DFT results

crystal & space group & case & method & remark & highest optical phonon frequency at Γ [cm-1] & expt. \\
\hline
PtHfSi & F-43m & - & vdW-DF-cx & without LO-TO splitting & 274 & - \\
TiSiC$_{2}$ & P-4m2 & - & PET-OMAD-S (machine-learned potential) & without LO-TO splitting & 747 & - \\
TiNbCN & P3m1 & - & PET-OMat-S (machine-learned potential) & without LO-TO splitting & 660 & - \\
rock-salt NaBr & Fm-3m & at 1.5 GPa & PBEsol+D3(BJ) & without LO-TO splitting & 178 & NaBr (Fm-3m): highest zone-centre phonon = 135 cm⁻¹ (film, far-infrared transmission) \\